DFT results

When CuAu-ordered InCuS2 [P-4m2] is calculated with r2SCAN, the mean electron effective mass is 0.08 electron masses. When InCuS2 (I-42d) is measured, the electron mass is 0.16 m_e.